Compound, Symmetry, Case, Functional, Remark, Result, observed
Co5 Si1, Cmmm, FM ordering, PBEsol, -, magnetic moment 0.93 μB/atom, -
Sc1 W5, C2/m, -, MACE-MPA-0 (machine-learned potential), -, volume 16.7 Å³/atom, -
Co1 Cu2 S4 Sn1, Fmm2, -, PBEsol, -, lattice constant a 7.528 Å; lattice constant b 7.561 Å; lattice constant c 10.47 Å; density 4.826 g/cm³; mean distance to the nearest neighbour 2.252 Å; shortest distance from S to its first shell of neighbours 2.205 Å, "Co1 Cu2 S4 Sn1 (tetragonal, I-42m): density 4.577 g/cm³ (calculated from lattice parameters, X-ray)"
Ta3TiRh4Cu16, P-43m, at 2 GPa, PBEsol, -, density of states within about 0.4 eV of the Fermi level 0.479 states/eV per atom, -
Ag1 O6 Ta2, P-1, -, TM, "doubtful: a missing or small moment may come from starting with too little spin, or none", density of states within about 0.2 eV of the Fermi level 0.294 states/eV per atom, -
As2 La2 Pt1, P63/mmc, +1.5% isotropic strain within the (0001) plane, PET-OMAD-S (machine-learned potential), -, volume 24.8 Å³/atom, -
Al1 Ga1 P1 Sb1, P3m1, -, PBEsol, -, volume 24.5 Å³/atom, -
F4 Si1, C2/c, -1% isotropic strain within the (001) plane, rVV10, doubtful, hole mass (harmonic mean over directions) 6.978 m_e, -
Al1 Cu1 O5 Sc2, P3m1, -, B3LYP, -, calculated band gap 1.95 eV, -
LaInCdTeSe2, Pm, -, DD-r²SCANH, -, calculated smallest direct gap 2.194 eV, -
CO2, Pnma, at 1 GPa, HSE06+D3, without LO-TO splitting, highest zone-center phonon 2486 cm-1, "CO2 (alpha-CO2 (cubic), Pa-3): highest zone-centre phonon 2344 cm⁻¹ (film, 65 K, infrared transmission spectroscopy)"
Ag4 Al1 Sc5, P4/mmm, -, MACE-MPA-0 (machine-learned potential), -, bulk modulus 70 GPa, -